Relaxed structures from a DFT study of interstitial Co in Nb2O5 (C2/c)

They can include metastable forms and reference structures, such as a clean host or a free molecule. Learned potentials proposed many of the starting structures, and made any amorphous part.

A periodic cell (CoNb20O50, charge +3), relaxed in r2SCAN with forces of up to 0.32 eV/Å left:
71
Lattice="6.3972 -7.3394 0.0298 -7.8231 -2.4465 5.3619 -4.9713 -7.3394 -5.4214" pbc="T T T"
Nb -3.555 -11.009 -4.1
O -5.336 -6.876 -4.055
Nb -0.749 -13.506 -4.022
Nb -3.523 -6.302 -4.021
O -1.756 -15.03 -3.391
O -1.74 -10.136 -3.405
O 2.059 -11.797 -3.059
O -4.255 -9.472 -2.942
O -7.121 -10.076 -2.556
O -0.73 -7.602 -2.551
O -0.734 -12.501 -2.501
O -3.25 -11.857 -2.077
O 3.135 -9.394 -1.957
O -3.277 -6.913 -2.047
Nb -4.135 -13.443 -1.482
Nb -1.433 -10.942 -1.357
Nb 2.155 -10.949 -1.354
Nb -7.812 -8.573 -1.403
Nb -4.267 -8.513 -1.39
O -6.059 -7.797 -1.381
Nb -1.407 -6.045 -1.384
O 0.36 -10.254 -1.31
Nb 2.118 -6.085 -1.29
O 0.363 -5.305 -1.324
O -6.042 -12.795 -1.185
O -8.85 -11.872 -0.76
O -2.514 -14.343 -0.718
O -2.467 -9.395 -0.741
O 3.975 -6.933 -0.677
O -2.466 -4.521 -0.733
O -4.978 -5.2 -0.294
O -4.988 -10.056 -0.245
O 1.442 -7.608 -0.18
O 1.422 -2.72 -0.228
O -5.069 -14.913 -0.146
O -7.814 -9.54 0.146
O -1.621 -11.954 0.166
O -1.43 -7.044 0.151
O -1.412 -2.162 0.196
O -7.668 -14.27 0.252
Co -5.974 -13.461 0.621
O -10.344 -10.177 0.605
O -3.951 -2.825 0.64
O -4.204 -12.663 0.715
O -3.956 -7.697 0.659
O 2.513 -5.203 0.675
O -6.723 -11.877 1.326
Nb -8.521 -11.069 1.302
O -0.366 -9.356 1.302
Nb 1.42 -8.657 1.336
Nb -2.113 -8.55 1.304
O -6.784 -6.87 1.3
Nb -8.554 -6.17 1.319
Nb -4.987 -6.148 1.259
Nb -2.124 -3.721 1.318
Nb -4.916 -10.862 1.371
O -0.351 -4.451 1.383
O -3.174 -10.131 1.972
O -9.601 -7.706 1.961
O -3.162 -5.259 1.981
O 0.657 -7.065 2.437
O -5.695 -4.622 2.422
O -5.785 -9.482 2.481
O -8.585 -5.155 2.828
O -2.118 -7.607 2.859
O -4.676 -2.078 3.335
O -4.65 -6.99 3.375
O -1.067 -10.23 4.028
Nb -2.959 -6.094 3.964
Nb -5.701 -3.64 3.952
Nb -2.848 -10.957 4.062

A periodic cell (CoNb20O50, charge +3, atomic moments summing to 2 μB), relaxed in r2SCAN with forces of up to 0.21 eV/Å left:
71
Lattice="6.3972 -7.3394 0.0298 -7.8231 -2.4465 5.3619 -4.9713 -7.3394 -5.4214" pbc="T T T"
Nb -3.547 -11.016 -4.106
O -5.336 -6.871 -4.077
Nb -0.766 -13.514 -4.036
Nb -3.521 -6.329 -3.983
O -1.766 -15.044 -3.39
O -1.73 -10.134 -3.429
O 2.038 -11.823 -3.036
O -4.249 -9.47 -2.942
O -0.735 -12.493 -2.527
O -7.121 -10.08 -2.546
O -0.735 -7.601 -2.55
O -3.242 -11.847 -2.065
O 3.162 -9.408 -1.965
O -3.277 -6.916 -2.039
Nb -4.136 -13.421 -1.45
Nb -1.422 -10.942 -1.356
Nb -7.818 -8.567 -1.399
Nb -4.275 -8.53 -1.382
O -6.06 -7.796 -1.395
Nb -1.402 -6.026 -1.382
Nb 2.149 -10.931 -1.333
O 0.37 -10.224 -1.337
Nb 2.121 -6.092 -1.313
O 0.364 -5.305 -1.339
O -6.056 -12.806 -1.151
O -8.846 -11.869 -0.762
O -2.519 -14.343 -0.711
O -2.463 -9.399 -0.735
O 3.946 -6.963 -0.684
O -2.459 -4.513 -0.73
O -4.976 -5.19 -0.303
O -4.992 -10.061 -0.249
O 1.413 -7.614 -0.182
O 1.425 -2.727 -0.233
O -5.078 -14.874 -0.092
O -7.81 -9.54 0.149
O -7.816 -14.36 0.162
O -1.518 -11.95 0.158
O -1.421 -7.034 0.15
O -1.406 -2.153 0.212
O -10.337 -10.177 0.61
O -3.952 -2.818 0.64
Co -6.099 -13.518 0.655
O -4.049 -12.592 0.711
O -3.959 -7.694 0.654
O 2.461 -5.24 0.684
Nb -5.011 -6.155 1.244
O -6.695 -11.882 1.326
Nb -8.511 -11.06 1.304
O -0.367 -9.355 1.314
Nb 1.415 -8.638 1.336
Nb -2.101 -8.532 1.294
O -6.793 -6.873 1.272
Nb -8.571 -6.146 1.324
Nb -2.124 -3.71 1.321
Nb -4.856 -10.877 1.365
O -0.355 -4.443 1.387
O -3.154 -10.114 1.984
O -9.603 -7.694 1.972
O -3.17 -5.258 1.973
O -5.693 -4.621 2.418
O -5.784 -9.516 2.481
O 0.666 -7.066 2.477
O -8.552 -5.147 2.844
O -2.108 -7.595 2.852
O -4.674 -7 3.342
O -4.673 -2.084 3.348
Nb -2.974 -6.078 3.917
Nb -5.699 -3.64 3.95
O -1.059 -10.217 4.045
Nb -2.833 -10.958 4.071

A periodic cell (CoNb20O50, charge +1, atomic moments summing to 2 μB), relaxed in r2SCAN with forces of up to 0.24 eV/Å left:
71
Lattice="6.3972 -7.3394 0.0298 -7.8231 -2.4465 5.3619 -4.9713 -7.3394 -5.4214" pbc="T T T"
Nb -3.53 -11.036 -4.096
O -5.319 -6.884 -4.066
Nb -3.527 -6.211 -4.054
Nb -0.725 -13.51 -4.044
O -1.728 -15.048 -3.403
O -1.735 -10.147 -3.401
O 2.124 -11.896 -2.929
O -4.25 -9.509 -2.922
O -7.089 -10.075 -2.552
O -0.701 -12.509 -2.515
O -0.709 -7.603 -2.517
O -3.212 -11.868 -2.053
O 3.168 -9.418 -1.983
O -3.232 -6.97 -2.039
Nb -4.157 -13.433 -1.437
O -6.006 -12.7 -1.355
Nb -1.41 -10.967 -1.353
Nb -7.799 -8.549 -1.396
Nb -4.237 -8.528 -1.385
O -6.025 -7.809 -1.377
Nb -1.408 -6.068 -1.35
Nb 2.159 -10.948 -1.315
O 0.375 -10.239 -1.33
Nb 2.154 -6.069 -1.34
O 0.371 -5.338 -1.339
O -8.837 -11.873 -0.76
O -2.44 -14.326 -0.727
O -2.441 -9.423 -0.718
O 3.974 -6.959 -0.678
O -2.441 -4.531 -0.715
O -4.98 -15.006 -0.25
O -4.961 -10.092 -0.235
O 1.454 -7.626 -0.196
O -4.962 -5.197 -0.248
O 1.439 -2.73 -0.214
O -7.82 -9.511 0.15
O -7.751 -14.355 0.206
O -1.472 -11.96 0.176
O -1.42 -7.061 0.178
O -1.412 -2.168 0.184
Co -5.957 -13.417 0.639
O -10.352 -10.174 0.623
O -3.987 -12.659 0.69
O -3.935 -7.717 0.665
O 2.486 -5.243 0.69
O -3.933 -2.829 0.664
O -6.791 -11.79 1.337
Nb -8.575 -11.031 1.315
Nb -4.945 -10.994 1.337
O -0.348 -9.347 1.323
Nb -2.126 -8.603 1.337
Nb 1.434 -8.623 1.332
O -6.741 -6.898 1.307
Nb -8.522 -6.174 1.324
Nb -4.958 -6.168 1.294
O -0.337 -4.452 1.346
Nb -2.114 -3.722 1.333
O -3.156 -10.15 1.986
O -9.568 -7.708 1.956
O -3.152 -5.262 1.979
O -5.682 -4.625 2.447
O -5.704 -9.499 2.48
O 0.715 -7.072 2.461
O -8.529 -5.173 2.844
O -2.112 -7.616 2.872
O -4.646 -2.091 3.348
O -4.638 -6.982 3.368
Nb -2.84 -10.965 4.043
O -1.058 -10.245 4.026
Nb -2.863 -6.066 3.996
Nb -5.674 -3.634 3.973

A periodic cell (CoNb20O50, charge +2, atomic moments summing to 1 μB), relaxed in r2SCAN with forces of up to 0.32 eV/Å left:
71
Lattice="6.3972 -7.3394 0.0298 -7.8231 -2.4465 5.3619 -4.9713 -7.3394 -5.4214" pbc="T T T"
Nb -3.553 -11.026 -4.103
O -5.342 -6.868 -4.053
Nb -0.758 -13.506 -4.038
Nb -3.536 -6.262 -4.022
O -1.762 -15.045 -3.394
O -1.749 -10.133 -3.416
O 2.069 -11.792 -3.047
O -4.264 -9.489 -2.927
O -7.118 -10.079 -2.551
O -0.732 -12.495 -2.519
O -0.738 -7.602 -2.54
O -3.235 -11.854 -2.061
O 3.152 -9.414 -1.974
O -3.277 -6.926 -2.047
Nb -4.143 -13.427 -1.445
Nb -1.422 -10.949 -1.352
Nb -7.817 -8.561 -1.403
Nb -4.262 -8.522 -1.385
O -6.054 -7.805 -1.381
Nb -1.413 -6.051 -1.368
Nb 2.147 -10.953 -1.34
O 0.367 -10.231 -1.328
Nb 2.132 -6.074 -1.334
O 0.357 -5.321 -1.343
O -6.029 -12.736 -1.217
O -8.859 -11.867 -0.762
O -2.491 -14.34 -0.717
O -2.468 -9.408 -0.727
O 3.946 -6.959 -0.679
O -2.461 -4.521 -0.732
O -4.969 -5.199 -0.29
O -5.076 -14.9 -0.152
O -4.992 -10.071 -0.235
O 1.421 -7.612 -0.189
O 1.419 -2.723 -0.223
O -7.828 -9.529 0.146
O -7.822 -14.36 0.186
O -1.487 -11.956 0.164
O -1.439 -7.05 0.16
O -1.421 -2.158 0.194
Co -6.003 -13.427 0.624
O -10.362 -10.159 0.613
O -3.954 -2.818 0.641
O -3.991 -12.603 0.692
O -3.957 -7.704 0.66
O 2.451 -5.242 0.691
O -6.762 -11.857 1.333
Nb -8.552 -11.048 1.302
Nb -4.921 -10.95 1.344
O -0.372 -9.342 1.317
Nb -2.133 -8.57 1.325
Nb 1.415 -8.631 1.325
O -6.767 -6.883 1.289
Nb -8.549 -6.157 1.327
Nb -4.986 -6.156 1.269
Nb -2.137 -3.719 1.325
O -0.361 -4.445 1.369
O -3.18 -10.125 1.986
O -9.596 -7.695 1.961
O -3.172 -5.255 1.976
O -5.703 -4.616 2.422
O -5.752 -9.509 2.481
O 0.679 -7.067 2.472
O -8.547 -5.155 2.844
O -2.118 -7.594 2.863
O -4.675 -2.087 3.345
O -4.664 -6.984 3.352
O -1.073 -10.226 4.034
Nb -2.921 -6.079 3.988
Nb -5.701 -3.637 3.954
Nb -2.851 -10.959 4.056

A periodic cell (CoNb20O50, charge +2, atomic moments summing to 3 μB), relaxed in r2SCAN with forces of up to 0.21 eV/Å left:
71
Lattice="6.3972 -7.3394 0.0298 -7.8231 -2.4465 5.3619 -4.9713 -7.3394 -5.4214" pbc="T T T"
Nb -3.553 -11.024 -4.105
O -5.34 -6.872 -4.059
Nb -0.751 -13.507 -4.042
Nb -3.524 -6.283 -4.034
O -1.759 -15.041 -3.398
O -1.745 -10.138 -3.415
O 2.08 -11.858 -2.973
O -4.26 -9.486 -2.934
O -0.73 -12.493 -2.524
O -7.116 -10.079 -2.547
O -0.745 -7.599 -2.535
O -3.241 -11.859 -2.062
O 3.154 -9.407 -1.975
O -3.266 -6.934 -2.042
Nb -4.148 -13.429 -1.45
Nb -1.422 -10.951 -1.356
Nb -7.818 -8.558 -1.402
Nb -4.261 -8.517 -1.39
O -6.053 -7.802 -1.383
Nb -1.416 -6.04 -1.366
O -6.039 -12.761 -1.271
Nb 2.147 -10.948 -1.33
O 0.362 -10.23 -1.332
Nb 2.128 -6.067 -1.32
O 0.355 -5.315 -1.34
O -8.851 -11.864 -0.768
O -2.49 -14.332 -0.721
O -2.465 -9.409 -0.731
O 3.949 -6.956 -0.678
O -2.46 -4.516 -0.721
O -4.98 -5.195 -0.277
O -4.989 -10.065 -0.243
O 1.423 -7.617 -0.192
O 1.424 -2.73 -0.23
O -5.034 -14.947 -0.149
O -7.832 -9.52 0.147
O -7.821 -14.351 0.175
O -1.507 -11.954 0.165
O -1.431 -7.044 0.161
O -1.42 -2.158 0.202
O -10.356 -10.187 0.603
Co -6.044 -13.417 0.667
O -4.034 -12.606 0.697
O -3.955 -7.705 0.656
O 2.453 -5.241 0.692
O -3.951 -2.822 0.652
O -6.752 -11.779 1.348
Nb -8.563 -11.041 1.308
O -0.365 -9.347 1.315
Nb -2.12 -8.564 1.313
Nb 1.421 -8.632 1.326
O -6.784 -6.883 1.288
Nb -8.562 -6.156 1.323
Nb -4.998 -6.164 1.266
Nb -2.133 -3.72 1.33
Nb -4.902 -10.91 1.353
O -0.359 -4.447 1.361
O -3.165 -10.123 1.988
O -9.594 -7.701 1.96
O -3.177 -5.259 1.969
O -5.705 -4.622 2.419
O -5.741 -9.482 2.481
O 0.679 -7.071 2.469
O -8.554 -5.158 2.843
O -2.12 -7.603 2.857
O -4.669 -6.984 3.35
O -4.672 -2.088 3.344
Nb -5.699 -3.64 3.948
O -1.072 -10.234 4.033
Nb -2.93 -6.074 3.961
Nb -2.853 -10.963 4.062

A periodic cell (CoNb20O50, charge +4, atomic moments summing to 1 μB), relaxed in r2SCAN with forces of up to 0.26 eV/Å left:
71
Lattice="6.3972 -7.3394 0.0298 -7.8231 -2.4465 5.3619 -4.9713 -7.3394 -5.4214" pbc="T T T"
Nb -3.54 -10.995 -4.105
O -5.333 -6.877 -4.096
Nb -0.759 -13.502 -4.019
Nb -3.522 -6.361 -3.96
O -1.753 -15.025 -3.384
O -1.73 -10.134 -3.406
O 2.03 -11.829 -3.054
O -4.246 -9.456 -2.951
O -7.114 -10.068 -2.56
O -0.732 -12.5 -2.501
O -0.737 -7.602 -2.549
O -3.253 -11.854 -2.083
O 3.14 -9.391 -1.954
O -3.284 -6.915 -2.026
Nb -4.136 -13.433 -1.486
Nb -1.433 -10.941 -1.352
Nb 2.149 -10.938 -1.355
Nb -7.813 -8.566 -1.396
Nb -4.276 -8.543 -1.372
O -6.058 -7.796 -1.375
Nb -1.4 -6.028 -1.376
O 0.359 -10.246 -1.312
Nb 2.113 -6.098 -1.281
O 0.368 -5.297 -1.319
O -6.062 -12.83 -1.166
O -2.544 -14.351 -0.71
O -8.839 -11.889 -0.743
O -2.467 -9.393 -0.731
O 3.981 -6.922 -0.688
O -2.463 -4.514 -0.733
O -4.993 -10.071 -0.251
O -4.986 -5.195 -0.302
O 1.447 -7.603 -0.169
O 1.422 -2.719 -0.239
O -5.082 -14.891 -0.093
O -7.808 -9.553 0.144
O -1.644 -11.959 0.164
O -1.423 -7.028 0.169
O -1.394 -2.132 0.198
O -7.626 -14.241 0.259
Co -6.029 -13.514 0.618
O -10.334 -10.185 0.599
O -3.948 -2.829 0.637
O -4.246 -12.672 0.725
O -3.957 -7.693 0.673
O 2.537 -5.192 0.664
Nb -5.037 -6.163 1.232
O -6.694 -11.906 1.331
Nb -8.501 -11.069 1.307
O -0.363 -9.364 1.294
Nb 1.417 -8.666 1.344
Nb -2.097 -8.524 1.3
O -6.814 -6.882 1.274
Nb -8.586 -6.17 1.323
Nb -2.088 -3.658 1.286
Nb -4.898 -10.838 1.389
O -0.34 -4.439 1.377
O -3.164 -10.134 1.97
O -9.611 -7.711 1.977
O -3.124 -5.261 1.983
O 0.652 -7.077 2.449
O -5.662 -4.637 2.422
O -5.81 -9.488 2.476
O -8.589 -5.151 2.828
O -2.112 -7.653 2.899
O -4.665 -2.087 3.334
O -4.656 -6.996 3.366
Nb -2.987 -6.034 3.812
Nb -2.833 -10.93 4.045
O -1.053 -10.223 4.013
Nb -5.695 -3.643 3.953

A periodic cell (CoNb20O50, charge +4, atomic moments summing to 2.9 μB), relaxed in r2SCAN with forces of up to 0.33 eV/Å left:
71
Lattice="6.3972 -7.3394 0.0298 -7.8231 -2.4465 5.3619 -4.9713 -7.3394 -5.4214" pbc="T T T"
Nb -3.531 -10.999 -4.114
O -5.334 -6.857 -4.106
Nb -0.779 -13.513 -4.037
Nb -3.511 -6.389 -3.94
O -1.763 -15.035 -3.384
O -1.731 -10.134 -3.429
O 2.04 -11.811 -3.066
O -4.244 -9.453 -2.957
O -7.118 -10.072 -2.554
O -0.748 -7.595 -2.559
O -0.728 -12.491 -2.53
O -3.243 -11.849 -2.066
O 3.163 -9.405 -1.971
O -3.289 -6.916 -2.023
Nb -4.14 -13.413 -1.446
Nb -1.435 -10.952 -1.354
O 0.369 -10.229 -1.352
Nb -7.817 -8.565 -1.393
Nb -4.287 -8.556 -1.371
O -6.06 -7.794 -1.394
Nb -1.402 -6.018 -1.378
Nb 2.149 -10.875 -1.265
Nb 2.111 -6.113 -1.304
O 0.365 -5.302 -1.332
O -6.062 -12.834 -1.107
O -8.837 -11.871 -0.763
O -2.537 -14.351 -0.707
O -2.466 -9.406 -0.733
O 3.958 -6.946 -0.692
O -2.46 -4.51 -0.726
O -5.008 -10.073 -0.258
O -4.99 -5.201 -0.336
O 1.424 -2.733 -0.252
O 1.42 -7.613 -0.171
O -5.074 -14.87 -0.051
O -7.803 -9.552 0.148
O -7.772 -14.293 0.186
O -1.536 -11.958 0.16
O -1.418 -7.033 0.156
O -1.407 -2.144 0.2
O -10.333 -10.194 0.594
O -3.964 -2.818 0.629
Co -6.099 -13.563 0.681
O -4.076 -12.595 0.704
O -3.96 -7.694 0.659
O 2.483 -5.228 0.675
Nb -5.032 -6.154 1.214
Nb -8.493 -11.067 1.306
O -0.366 -9.363 1.302
Nb -2.101 -8.524 1.287
O -6.803 -6.883 1.261
Nb -8.578 -6.151 1.328
Nb -2.088 -3.691 1.311
O -6.685 -11.911 1.361
Nb -4.859 -10.867 1.369
Nb 1.397 -8.626 1.365
O -0.338 -4.442 1.404
O -3.158 -10.114 1.982
O -9.624 -7.692 1.98
O -3.149 -5.254 1.964
O -5.674 -4.628 2.403
O -5.798 -9.515 2.477
O 0.648 -7.071 2.483
O -8.553 -5.141 2.839
O -2.099 -7.613 2.866
O -4.674 -7 3.349
O -4.665 -2.086 3.337
Nb -3.01 -6.069 3.841
Nb -5.686 -3.651 3.941
O -1.042 -10.212 4.037
Nb -2.811 -10.937 4.057

A periodic cell (CoNb20O50, charge +5, atomic moments summing to 1.9 μB), relaxed in r2SCAN with forces of up to 0.25 eV/Å left:
71
Lattice="6.3972 -7.3394 0.0298 -7.8231 -2.4465 5.3619 -4.9713 -7.3394 -5.4214" pbc="T T T"
Nb -3.53 -10.986 -4.107
O -5.336 -6.858 -4.119
Nb -0.783 -13.532 -4.013
Nb -3.509 -6.403 -3.952
O -1.758 -15.033 -3.368
O -1.728 -10.139 -3.4
O 2.033 -11.811 -3.09
O -4.241 -9.446 -2.965
O -7.11 -10.072 -2.561
O -0.753 -7.588 -2.554
O -0.711 -12.494 -2.514
O -3.247 -11.864 -2.086
O 3.146 -9.397 -1.96
O -3.298 -6.91 -2.023
Nb -4.132 -13.439 -1.48
Nb -1.449 -10.949 -1.353
Nb -7.811 -8.58 -1.388
Nb -4.285 -8.553 -1.371
O -6.06 -7.797 -1.38
Nb -1.403 -6.025 -1.37
Nb 2.147 -10.888 -1.278
O 0.361 -10.247 -1.323
Nb 2.11 -6.092 -1.274
O 0.365 -5.295 -1.314
O -6.058 -12.843 -1.126
O -2.554 -14.361 -0.704
O -8.821 -11.899 -0.743
O -2.465 -9.399 -0.733
O 3.987 -6.918 -0.69
O -2.465 -4.508 -0.727
O -4.999 -10.078 -0.262
O -4.998 -5.202 -0.324
O 1.428 -2.729 -0.252
O 1.453 -7.598 -0.158
O -5.082 -14.895 -0.074
O -1.669 -11.969 0.162
O -7.801 -9.562 0.153
O -1.425 -7.026 0.175
O -1.385 -2.119 0.193
O -7.6 -14.199 0.284
O -10.328 -10.204 0.581
O -3.954 -2.825 0.629
Co -6.032 -13.531 0.657
O -4.284 -12.673 0.725
O -3.959 -7.697 0.672
O 2.556 -5.188 0.659
Nb -5.053 -6.171 1.213
Nb -8.495 -11.073 1.314
O -0.37 -9.375 1.284
Nb -2.101 -8.518 1.299
O -6.823 -6.901 1.27
Nb -8.583 -6.173 1.326
Nb -2.052 -3.637 1.272
O -6.692 -11.905 1.363
Nb -4.91 -10.814 1.395
Nb 1.391 -8.657 1.36
O -0.327 -4.444 1.387
O -3.169 -10.132 1.97
O -9.647 -7.695 1.983
O -3.111 -5.255 1.958
O -5.648 -4.646 2.407
O -5.823 -9.479 2.477
O 0.635 -7.081 2.452
O -8.586 -5.145 2.824
O -2.103 -7.662 2.912
O -4.66 -2.095 3.327
O -4.646 -6.993 3.363
Nb -2.986 -6.011 3.744
Nb -5.684 -3.659 3.944
Nb -2.811 -10.914 4.032
O -1.036 -10.221 4.006

A periodic cell (CoNb20O50, charge +5, atomic moments summing to 3.8 μB), relaxed in r2SCAN with forces of up to 0.27 eV/Å left:
71
Lattice="6.3972 -7.3394 0.0298 -7.8231 -2.4465 5.3619 -4.9713 -7.3394 -5.4214" pbc="T T T"
Nb -3.531 -11.003 -4.103
O -5.327 -6.865 -4.078
Nb -0.782 -13.553 -4.006
Nb -3.503 -6.394 -3.944
O -1.721 -10.152 -3.393
O -1.744 -15.05 -3.346
O 2.078 -11.879 -2.95
O -4.237 -9.469 -2.956
O -0.718 -12.504 -2.512
O -7.099 -10.083 -2.533
O -0.738 -7.614 -2.529
O -3.241 -11.873 -2.079
O 3.154 -9.4 -1.953
O -3.268 -6.942 -2.017
Nb -4.153 -13.421 -1.463
Nb -7.818 -8.578 -1.363
Nb -4.274 -8.563 -1.369
O -6.054 -7.82 -1.36
Nb -1.395 -6.018 -1.358
O -6.059 -12.803 -1.292
Nb -1.434 -10.961 -1.348
O 0.369 -10.247 -1.342
Nb 2.144 -6.066 -1.286
O 0.38 -5.312 -1.317
Nb 2.162 -10.879 -1.219
O -2.561 -14.374 -0.679
O -8.817 -11.915 -0.741
O -2.457 -9.414 -0.727
O 4.006 -6.925 -0.679
O -2.446 -4.513 -0.707
O -4.979 -10.1 -0.252
O -5.001 -5.206 -0.29
O 1.434 -2.74 -0.243
O -5.111 -14.883 -0.051
O 1.478 -7.601 -0.144
O -1.663 -11.981 0.17
O -7.787 -9.581 0.171
O -1.408 -7.027 0.185
O -1.378 -2.118 0.213
O -7.597 -14.206 0.299
O -10.319 -10.215 0.607
O -4.295 -12.682 0.734
O -3.948 -7.715 0.669
O 2.56 -5.202 0.665
O -3.942 -2.832 0.664
Co -6.059 -13.539 0.776
Nb -5.044 -6.194 1.229
O -6.683 -11.93 1.334
Nb -8.531 -11.061 1.327
O -0.36 -9.384 1.284
Nb -2.084 -8.514 1.298
O -6.821 -6.923 1.283
Nb -8.567 -6.186 1.332
Nb -2.04 -3.629 1.296
Nb -4.868 -10.805 1.413
Nb 1.393 -8.639 1.368
O -0.321 -4.46 1.368
O -3.125 -5.258 1.935
O -3.142 -10.142 1.98
O -9.628 -7.714 1.992
O -5.659 -4.66 2.412
O -5.816 -9.501 2.488
O 0.652 -7.102 2.485
O -8.58 -5.156 2.834
O -2.113 -7.682 2.921
O -4.633 -7.005 3.347
O -4.647 -2.112 3.349
Nb -2.921 -5.974 3.721
Nb -5.671 -3.677 3.945
Nb -2.794 -10.924 4.043
O -1.024 -10.229 4.029

A periodic cell (CoNb20O50, charge +7), relaxed in r2SCAN with forces of up to 0.31 eV/Å left:
71
Lattice="6.3972 -7.3394 0.0298 -7.8231 -2.4465 5.3619 -4.9713 -7.3394 -5.4214" pbc="T T T"
O -5.327 -6.862 -4.189
Nb -3.526 -10.965 -4.088
Nb -0.786 -13.534 -4.043
Nb -3.498 -6.465 -3.895
O -1.732 -10.126 -3.368
O -1.756 -15 -3.33
O 2.034 -11.851 -3.076
O -4.238 -9.434 -2.963
O -0.634 -12.45 -2.555
O -7.105 -10.056 -2.562
O -0.764 -7.552 -2.567
O -3.191 -11.887 -2.1
O 3.163 -9.42 -1.976
O -3.299 -6.934 -1.989
Nb -4.136 -13.419 -1.467
Nb -7.806 -8.588 -1.373
O -6.06 -7.788 -1.362
Nb -1.433 -10.931 -1.344
O 0.373 -10.228 -1.326
Nb -4.305 -8.587 -1.334
Nb 2.091 -6.09 -1.27
Nb -1.405 -6.039 -1.333
O 0.354 -5.284 -1.312
Nb 2.149 -10.88 -1.225
O -6.045 -12.865 -1.113
O -2.576 -14.381 -0.662
O -8.797 -11.907 -0.716
O -2.457 -9.412 -0.71
O 3.982 -6.933 -0.681
O -2.467 -4.521 -0.699
O -5 -10.111 -0.264
O -5.009 -5.217 -0.325
O 1.448 -2.741 -0.257
O 1.465 -7.574 -0.118
O -5.063 -14.907 -0.03
O -1.659 -12.007 0.153
O -7.786 -9.585 0.163
O -1.403 -7.039 0.208
O -1.37 -2.145 0.186
O -7.581 -14.22 0.288
O -10.312 -10.218 0.58
O -3.95 -2.819 0.629
Co -6.008 -13.571 0.679
O -4.305 -12.688 0.737
O -3.944 -7.711 0.685
O 2.578 -5.17 0.655
Nb -5.039 -6.176 1.217
Nb -8.462 -11.089 1.323
O -0.365 -9.404 1.278
Nb -2.096 -8.531 1.315
O -6.808 -6.938 1.304
Nb -8.541 -6.181 1.326
Nb -2.023 -3.647 1.281
O -6.681 -11.943 1.375
Nb -4.913 -10.824 1.418
Nb 1.372 -8.662 1.388
O -0.306 -4.46 1.427
O -3.168 -10.14 1.986
O -9.697 -7.675 2.003
O -3.104 -5.264 1.964
O -5.626 -4.659 2.412
O -5.836 -9.503 2.494
O 0.623 -7.111 2.495
O -8.572 -5.14 2.821
O -2.076 -7.673 2.935
O -4.642 -2.101 3.329
O -4.624 -7.009 3.38
Nb -2.967 -6.024 3.742
Nb -2.783 -10.919 4.027
O -1.019 -10.221 4.002
Nb -5.673 -3.672 3.954

A periodic cell (CoNb20O50, charge +7, atomic moments summing to 1.9 μB), relaxed in r2SCAN with forces of up to 0.24 eV/Å left:
71
Lattice="6.3972 -7.3394 0.0298 -7.8231 -2.4465 5.3619 -4.9713 -7.3394 -5.4214" pbc="T T T"
Nb -3.478 -11.016 -4.075
O -5.331 -6.872 -4.098
Nb -0.772 -13.563 -3.997
Nb -3.504 -6.411 -3.981
O -1.726 -10.166 -3.402
O -1.766 -15.045 -3.326
O 2.033 -11.815 -3.098
O -4.241 -9.46 -2.99
O -0.7 -12.499 -2.513
O -7.266 -10.106 -2.515
O -0.761 -7.608 -2.53
O -3.231 -11.882 -2.056
O 3.175 -9.395 -1.963
O -3.283 -6.925 -2.039
Nb -4.125 -13.43 -1.413
O 0.378 -10.232 -1.397
Nb -4.226 -8.586 -1.385
O -6.011 -7.81 -1.361
Nb -1.424 -6.026 -1.366
Nb -1.422 -10.978 -1.335
Nb -7.755 -8.537 -1.324
Nb 2.111 -6.071 -1.296
O 0.352 -5.317 -1.33
O -6.061 -12.859 -1.065
Nb 2.158 -10.794 -1.133
O -2.547 -14.379 -0.677
O -8.814 -11.945 -0.72
O -2.436 -9.413 -0.735
O 3.992 -6.921 -0.683
O -2.44 -4.484 -0.66
O -5.006 -5.213 -0.367
O -4.975 -10.118 -0.291
O 1.393 -2.822 -0.275
O 1.443 -7.608 -0.192
O -5.086 -14.898 -0.067
O -1.653 -11.977 0.19
O -7.779 -9.564 0.197
O -1.417 -7.012 0.195
O -1.389 -2.097 0.232
O -7.613 -14.246 0.29
O -10.316 -10.236 0.577
Co -6.027 -13.505 0.693
O -4.246 -12.68 0.737
O -3.946 -7.721 0.666
O 2.549 -5.221 0.67
O -3.985 -2.808 0.654
Nb -5.06 -6.2 1.154
Nb -1.988 -3.641 1.245
O -6.666 -11.915 1.344
Nb -8.497 -11.056 1.326
O -0.352 -9.378 1.29
Nb -2.076 -8.507 1.303
O -6.835 -6.908 1.258
Nb -4.869 -10.795 1.393
Nb 1.367 -8.56 1.362
Nb -8.587 -6.154 1.371
O -0.316 -4.457 1.488
O -3.097 -5.257 1.926
O -3.137 -10.134 1.99
O -9.685 -7.676 2.017
O -5.62 -4.667 2.386
O -5.804 -9.479 2.471
O 0.625 -7.122 2.524
O -2.084 -7.672 2.938
O -8.546 -5.145 2.878
O -4.647 -6.99 3.337
O -4.582 -2.17 3.35
Nb -2.99 -6.011 3.681
Nb -2.794 -10.891 4.039
O -0.994 -10.221 4.034
Nb -5.716 -3.801 3.982
